Calculated properties

[PET-MAD-S 1.6 (machine-learned potential)] In3AlGa2N3Sb3 (P31m): volume = 21.6 Å^3/atom
[PBEsol] La2NiCuGe2 (P-6m2): volume = 21.0 Å^3/atom
[PBEsol] CrSe (P63/mmc): volume = 17.1 Å^3/atom; vs experimental value: volume 17.69 Å³/atom (diffraction)
[vdW-DF2] SnSb4Se7 (P-3m1): volume = 31.7 Å^3/atom
[r2SCAN+rVV10] K3LuH2F4 (C2/m): volume = 18.4 Å^3/atom
[HSE06] Sr4CoAg3 (R-3m) (remark: not the ground state): volume = 30.8 Å^3/atom
[PET-OMAD-S+D3(BJ) (machine-learned potential)] SrHgGeSe4 (Ama2), at p = 1 GPa: volume = 25.1 Å^3/atom; vs experimental value: SrHgGeSe4 (Ama2) at ambient pressure: volume 27.61 Å³/atom (293 K, diffraction)
[HSE06+D3] C4H9PO4Se (Pc), at 2 GPa: volume = 10.0 Å^3/atom
[r2SCAN+D4] zinc-blende cadmium sulphide: volume = 25.1 Å^3/atom; vs experimental value: volume 24.81 Å³/atom (diffraction)
[r²SCAN] VMnPd6 (P4/mmm), at 10 GPa: volume = 13.9 Å^3/atom
[rVV10] C5H5BO4 (P21/c), under biaxial strain of +2.4% in the (001) plane: volume = 9.9 Å^3/atom; vs experimental value: unstrained C5H5BO4 (P21/c): volume 9.85 Å³/atom (100 K, diffraction)
[HSE06] MoNi7 (P-6m2), under biaxial strain of +0.5% in the (0001) plane: volume = 11.0 Å^3/atom
[PBEsol] Cr2Ir (Fd-3m): volume = 12.0 Å^3/atom
[EAM (force field)] C14 TaCo2, under biaxial strain of +1.2% in the (10-10) plane: volume = 13.2 Å^3/atom; vs experimental value: unstrained TaCo2 (Fd-3m): volume 12.59 Å³/atom (diffraction)
[r²SCAN] Ti2FePdSb2 (I-42d): volume = 18.2 Å^3/atom
[MS2] Sr2MgSe3 (P-3m1): volume = 27.0 Å^3/atom
[PBEsol] ordered Ba0.5Ca0.5Zr0.5Ti0.5O3 (P4mm): volume = 13.4 Å^3/atom
[LDA] Bi2STe2 (P2/m): volume = 30.1 Å^3/atom; vs experimental value: Bi2STe2 (R-3m): volume 32.29 Å³/atom (diffraction)
[PBEsol] Co6HfTaTiSi6 (Fmm2), at 10 GPa: volume = 12.1 Å^3/atom
[PBEsol] HfAu5Zn4 (P4/mmm), under biaxial strain of -2% in the (001) plane: volume = 15.8 Å^3/atom
[PBEsol] CoNiAlSi2 (P2/c): volume = 12.3 Å^3/atom
[LDA] HfMnAg (I4mm): volume = 16.0 Å^3/atom
[LDA] CsHI2 (I4/mcm): volume = 37.5 Å^3/atom
[MACE-MPA-0 (machine-learned potential)] TiV2Mo (Fm-3m): volume = 14.7 Å^3/atom